How well do first-principles methods describe alpha-CaCl2·4H2O?

Formation energy
- measured: -480.2 kcal/mol for CaCl2(H2O)4, or -1.388 eV/atom (formation enthalpy, single crystal, 298 K)
- calculated, r²SCAN+rVV10: -1.446 eV/atom

Volume
- measured: 11.03 Å³/atom (diffraction)
- calculated, r²SCAN+rVV10: 10.34 Å³/atom

Density
- measured: 1.83 g/cm³ (triclinic)
- calculated, r²SCAN+rVV10: 1.96 g/cm³